DFT results

compound & symmetry & system & method & remark & computed energy band gap [eV] & lab value \\
\hline
ordered Sn0.5Si0.5O2 & Cmmm, No. 65 & (010) face, 12.9 Å thin film & r2SCAN & - & 2.19 & - \\
GeSc2Te4 & I-4m2, No. 119 & (100) face, 8.7 Å thin film & HSE06 & - & 1.09 & - \\
tetragonal CsAuI3 perovskite & I4/mmm & - & PBE0@PBE & doubtful: the step to a band edge, which was taken from another method's bands, may not hold here & 1.14 & band gap = 1.31 eV \\
InGaO3 & R32 & - & HSE06@PBE & - & 3.20 & InGaO3 (β-Ga2O3 type, C2/m): band gap = 3.3 eV (approximate) \\
wurtzite InN & P63mc & (11-20) surface, 9.0 Å film & PBE & - & 0.38 & bulk InN (wurtzite, P63mc): band gap = 0.7 eV (298 K, approximate) \\
AlGa2B3P6 & Cm, No. 8 & - & HSE06@PBE & - & 1.24 & - \\
WMo3SeTe7 & Pm, No. 6 & 2D form, 1 layer thick & PBE+D3(BJ) & - & 0.00 & - \\
ordered Sc0.5Al0.5N & R3m, No. 160 & (11-20) face, 11.5 Å thin film & PBE & - & 1.89 & - \\
Nb3Se2S4 & P1 & sheet, 2 layers & PBE & - & 0.00 & - \\
Si3N4 & - & (0001) slab, about 7 Å thick, with phosphorus in place of the outermost nitrogen & PBEsol & - & 1.33 & - \\
cubic CsPbCl3 & Pm-3m & - & HSE06@PBE & - & 2.65 & - \\
BN & P-6m2, No. 187 & 2D form, 3-layer stack & HSE06@PBE & - & 5.73 & BN (P-6m2): optical gap = 5.83 eV (film, 1 layer, UV-vis absorption) \\